Simulation summary

crystal	space group	case	experiment	theory	remark	result
Pb1 Se2 Ta1	P-6m2	-	-	r2SCAN meta-GGA	without LO-TO splitting	ω_max(Γ) 276 1/cm
Bi1 C2 Ta1	R3m	-	-	MACE-MPA-0+D3(BJ) (machine-learned potential)	doubtful: it relaxed to a cell whose proportions differ from the given one's by over 8%	enthalpy of formation 0.69 eV/atom
ordered InTe0.25Se0.25S0.5	-	nanosheet, uniaxial strain ε_yy = -1%, y in-plane and ⊥ shortest lattice vector	-	HSE06@PBE	doubtful	CBM depth below vacuum 4.18 eV
Cu3TaSe4 (copper tantalum selenide)	P-43m	-	band gap 2.35 eV	HSE06 hybrid DFT	-	calculated band-gap energy 2.51 eV
ordered LuTa0.5Nb0.5O4	P2	-	-	DFT (PBE)	-	smallest first-neighbour distance of lutetium 2.263 Å; first-shell Lu bond distance (max.) 2.560 Å
SiC (silicon carbide)	P3m1	+1% [0001] uniaxial strain	unstrained SiC (α, hexagonal, P63mc): hole mass 1 m_e	GFN1-xTB (tight binding)	-	hole effective mass m_h* harmonically averaged over directions 0.916 m₀; energy relative to the unstrained structure 1.494 meV atom⁻¹; uniaxial stress σ (positive in tension) 4.197 GPa
C1 N1 Ta2	P-6m2	-1.2% [0001] uniaxial strain	-	DFT (PBE)	-	calculated band-gap energy 0.00 eV
rock-salt scandium antimonide	-	-2% [001] uniaxial strain	unstrained ScSb (Fm-3m): volume 25.05 Å³/atom (diffraction)	SevenNet-0 (machine-learned potential)	-	volume 25.6 Å3/atom
ordered AlSe0.5S0.5	P-6m2	-	-	HSE06 hybrid DFT	-	calculated band-gap energy 1.95 eV
IrCoAl2	Fm-3m	-	-	SCAN	-	density of states N(E) averaged over approximately E_F ± 0.2 eV 0.370 states/eV per atom; mean Fermi velocity ⟨v_F⟩ 3.379 10⁵ m/s
stibnite-type bismuth trisulfide	-	-1.2% (001) biaxial strain	Bi2S3 (Pnma): smallest direct gap 1.7 eV (electrodeposited film)	HSE06 hybrid DFT	-	calculated E_g (direct) 2.067 eV
WO3 (tungstic oxide)	P4/nmm	-3% (001) biaxial strain	-	SevenNet-0 (machine-learned potential)	without LO-TO splitting	ω_max(Γ) 1105 1/cm
Sc5AlN6	P-6m2	-	-	PET-OMAD-S+D3(BJ) (machine-learned potential)	-	enthalpy of formation -1.89 eV/atom
InGaN2	Pmn21	+2% uniaxial strain along [010], other dimensions held	-	DFT (PBE)	-	energy relative to the unstrained structure 4.244 meV atom⁻¹; uniaxial stress σ (positive in tension) 5.069 GPa
ScYAl2O6	P-3m1	-2% biaxial strain in the (0001) plane	-	PET-OMat-S (machine-learned potential)	-	energy relative to the unstrained structure 7.596 meV atom⁻¹; mean biaxial stress (tension positive) -5.549 GPa
Mg1 O6 Zn5	Cm	-	-	rigid-ion Morse (force field)	-	volume 11.7 Å3/atom
ordered TiTa0.5Nb0.5Ru2	P4/mmm	+1% [110] uniaxial strain	-	r2SCAN meta-GGA	doubtful	density of states N(E) averaged over approximately E_F ± 0.2 eV 0.762 states/eV per atom
H4 Li4 Mo1	I4/m	-	-	DFT (PBEsol)	-	enthalpy of formation -0.14 eV/atom
ordered Sn0.375Ge0.625	P3m1	-	-	DFT (PBEsol)	-	volume 27.1 Å3/atom
zinc-blende boron nitride	-	-3% [111] uniaxial strain	BN (zinc blende, F-43m): a = 3.615 Å (high-pressure form); unstrained BN (zincblende, F-43m): density 3.45 g/cm³ (experimental, not X-ray)	DFT (PBEsol)	-	unit-cell parameter a 3.575 Å; mass density 3.610 g/cm3; nearest-neighbor distance averaged over all atoms 1.521 Å; smallest first-neighbour distance of boron 1.521 Å; first-shell B bond distance (max.) 1.557 Å; mean transverse normal strain 0.259 %
ordered Zr0.5Ti0.5PdSn	P-4m2	under an applied pressure of 2 GPa	-	GW (G0W0@PBE)	-	calculated E_g (direct) 0.598 eV
Br2 I1 In3	P-6m2	-	-	SevenNet-0 (machine-learned potential)	-	lowest q = 0 optical phonon frequency ν_opt (minus sign if imaginary) 15.43 1/cm
Ca1 Fe4 Ta1	F-43m	-	-	DFT (PBEsol)	-	density of states N(E) averaged over approximately E_F ± 0.2 eV 0.756 states/eV per atom; spin polarisation in the vicinity of the Fermi level 18.14 %; maximum spin magnetic moment on a single atom 1.733 μB
ordered Ta0.5Nb0.5N	Cm	+1.2% [001] uniaxial strain	-	PET-OMAD-S (machine-learned potential)	-	volume 11.3 Å3/atom
anatase HfO2	I41/amd	-	HfO2 (monoclinic, P21/c): smallest direct gap 5.61 eV (powder, 300 K, diffuse reflectance)	HSE06 hybrid DFT	-	calculated E_g (direct) 6.391 eV
Al2 Ni1 Ru1	P4/mmm	-	-	DFT (PBEsol)	-	unit-cell parameter a 2.973 Å; lattice parameter c 5.671 Å; mass density 7.080 g/cm3; nearest-neighbor distance averaged over all atoms 2.535 Å; smallest first-neighbour distance of ruthenium 2.537 Å; first-shell Ru bond distance (max.) 2.973 Å
Bi1 Fe2 P1	P-6m2	under an applied pressure of 5 GPa	-	DFT (PBEsol)	-	density of states N(E) averaged over approximately E_F ± 0.2 eV 1.113 states/eV per atom; mean Fermi velocity ⟨v_F⟩ 2.113 10⁵ m/s; spin polarisation in the vicinity of the Fermi level -65.18 %; maximum spin magnetic moment on a single atom 1.025 μB
α-germanium monotelluride	-	ε_biax = -2.4% in the (0001) plane, all other strains zero	unstrained GeTe (R3m): optical gap 0.5 eV	DFT (PBEsol)	doubtful: the gap is so narrow that the bands may be crossed or inverted	calculated band-gap energy 0.03 eV
ordered In0.5Al0.5Sb0.5As0.5	Pmm2	-	-	r2SCAN meta-GGA	-	lowest q = 0 optical phonon frequency ν_opt (minus sign if imaginary) 63.18 1/cm
Mo1 Nb1 S3 Se1	P3m1	under an applied pressure of 1.5 GPa	-	GFN1-xTB (tight binding)	-	volume 16.8 Å3/atom
ordered WSe1.5Te0.5	P3m1	-	-	optB88-vdW	-	calculated E_g (direct) 0.969 eV
wurtzite AlN	P63mc	-1.6% biaxial strain in the (10-10) plane	unstrained AlN (P63mc): volume 10.43 Å³/atom (diffraction)	DFT (PBEsol)	-	volume 10.2 Å3/atom